Simulation summary

Calculations on ordered Zr0.5Ti0.5Se2 (P2/m) with LDA (VWN) yield a density of states within about 0.2 eV of the Fermi level of 0.234 states/eV per atom.
With LDA, we obtain for NbSSe (P-3m1) a density of states within about 0.2 eV of the Fermi level of 0.898 states/eV per atom.
With PBE+SOC, we obtain for the (11-20) AlIr surface (R-3m) (film 4.2 angstroms in thickness) (remark: doubtful) a density of states within about 0.2 eV of the Fermi level of 0.918 states/eV per atom.
With PBEsol, we obtain for the (001) surface of rutile VO2 (P42/mnm) (5.6 Å film) a density of states within about 0.2 eV of the Fermi level of 0.488 states/eV per atom, a spin polarisation near the Fermi level of 93.02 % and a largest spin moment on one atom of 1.095 μB.
Calculations on the (100) CGeSi2 surface (P-4m2) (film 12.2 angstroms in thickness) with SCAN yield a density of states within about 0.2 eV of the Fermi level of 0.125 states/eV per atom.
With AM05, we obtain for a slab model of the (100) surface of CoRh (~8 Å thick ({0001} of the parent hexagonal lattice)) a density of states within about 0.2 eV of the Fermi level of 1.502 states/eV per atom, a spin polarisation near the Fermi level of -9.57 % and a largest spin moment on one atom of 1.857 μB.
With PBE, we obtain for a slab model of the (101) surface of AgIn2 (thickness ≈ 9 Å, Au substituted for the outermost In) (remark: doubtful) a density of states within about 0.2 eV of the Fermi level of 0.408 states/eV per atom.
With r²SCAN+rVV10, we obtain for fcc Co a density of states within about 0.2 eV of the Fermi level of 0.644 states/eV per atom, a mean Fermi velocity of 5.488 10⁵ m/s, a spin polarisation near the Fermi level of -59.64 % and a largest spin moment on one atom of 1.972 μB. As measured, Co (cubic close-packed (fcc), nanocrystalline, Fm-3m) has an ordered moment of 1.8 μB (film, 21.6 nm, for Co, 300 K, SQUID magnetometry).
With LDA, we obtain for the (10-10) hcp Pd surface (film 11.8 angstroms in thickness) a density of states within about 0.2 eV of the Fermi level of 2.076 states/eV per atom.
Calculations on the (11-20) theta-NTa surface (film 7.3 angstroms in thickness) with PBEsol yield a density of states within about 0.2 eV of the Fermi level of 0.532 states/eV per atom.
With PBEsol, we obtain for CuFeSe2 (P3m1) a density of states within about 0.2 eV of the Fermi level of 1.055 states/eV per atom, a mean Fermi velocity of 1.924 10⁵ m/s, a spin polarisation near the Fermi level of -36.32 % and a largest spin moment on one atom of 3.173 μB.
Calculations on Pt2GeSi (P21/m) with PBEsol yield a density of states within about 0.2 eV of the Fermi level of 0.249 states/eV per atom.